Calculated properties

Y2Sc3N5 (space group R-3m) by DFT-PBEsol => average volume per atom 12.4 Å³ per atom
NaGdTe2 (space group Fd-3m) by PBE+U => average volume per atom 32.5 Å³ per atom
Zr2VPd3Si3 (space group Amm2) by revTPSS => DOS within ~0.2 eV of E_F 0.425 states/eV per atom, spin polarization near the Fermi level 7.87 %, largest on-site spin moment 1.091 Bohr magnetons
GeO (space group P4/nmm) by optB88-vdW => calculated band gap 1.18 eV
CoPt2Ni (space group Pmmm), biaxial ε_∥ = -1.5%, (001) plane by AM05 => DOS within ~0.2 eV of E_F 1.202 states/eV per atom, average Fermi velocity 3.096 10⁵ m/s, spin polarization near the Fermi level -39.80 %, largest on-site spin moment 1.812 Bohr magnetons
Na2BaNCl (space group P4/mmm) by DFT (r2SCAN) => calculated band gap 0.00 eV
RbMgF3 (space group Pm-3m), fixed KMgF3 cell by PET-MAD-S 1.6 (machine-learned potential) => G_Hill 60.70 GPa, E_VRH 152.0 GPa, C11 181.0 GPa, C12 62.53 GPa, C44 61.67 GPa, Voigt-Reuss-Hill Poisson ratio ν_VRH 0.252
α-PbO2-type SnO2 (space group Pbcn), +2% biaxial strain in the (010) plane, other dimensions held by HSE06@PBE => calculated direct band gap 2.511 eV; vs measured: SnO2 (Pbcn): band gap = 3.74 eV (film, optical transmission)
Gd4Co4Ge7 (space group I4/mmm) by PBE+U => largest on-site spin moment 6.930 Bohr magnetons
Li3WBr6 (space group Fm-3m) by LAK => calculated band gap 0.00 eV
ZrPtS4 (space group P2/m), biaxial ε_∥ = -3%, (100) plane by rev-vdW-DF2 => average volume per atom 19.6 Å³ per atom
L21 NbRu2Al, at a pressure of 3 GPa by RPBE => average volume per atom 14.8 Å³ per atom; vs measured: NbRu2Al (Fm-3m) at ambient pressure: volume = 14.43 Å³/atom (diffraction)
WNi (space group P4/mmm), biaxial ε_∥ = +0.8%, (001) plane by DFT (LDA) (remark: without LO-TO splitting) => ω_max(Γ) 223 cm⁻¹
PdIrAl4 (space group P4/mmm) by DFT-PBE => DOS within ~0.2 eV of E_F 0.431 states/eV per atom
Mo3Si (space group Fm-3m) by RPBE+SOC => DOS within ~0.2 eV of E_F 0.731 states/eV per atom, average Fermi velocity 4.322 10⁵ m/s
AuCuSn2 (space group P3m1), uniaxial [0001] strain of -2% by DFT-PBEsol (remark: doubtful) => strain energy per atom 4.276 meV/atom, longitudinal stress in uniaxial tension (+) or compression (−) -3.364 GPa
Ge3Si3N8 (space group P-6), biaxial ε_∥ = +1.5%, (0001) plane by HSE06@PBE => calculated direct band gap 4.405 eV
KFeSnO4 (space group Pnma) by PBE+U => a-axis lattice constant 9.083 Å, unit cell dimension b 6.030 Å, lattice parameter c 10.50 Å
Hf2Ti2Mn5Ni3 (space group P63/mmc) by DFT-PBE => largest on-site spin moment 1.470 Bohr magnetons
SiGe (space group P-3m1), -1.2% biaxial strain in the (0001) plane by PET-OMat-S (machine-learned potential) => average volume per atom 21.6 Å³ per atom
MnFeCo6 (space group P4/mmm) by DFT-PBE => net magnetization 1.40 μB/atom
W3Mo5N8 (space group P3m1), +3% biaxial strain in the (0001) plane by DFT-PBE => average volume per atom 10.6 Å³ per atom
In3GaP4 (space group P-43m) by hybrid DFT (HSE06) => calculated band gap 1.73 eV; vs measured: In0.75Ga0.25P (P63mc): band gap = 1.6 eV (nanostructure, 10 K, photoluminescence assigned to band-to-band emission)
MoNbN2 (space group P-6m2) by DFT-PBE => average volume per atom 10.4 Å³ per atom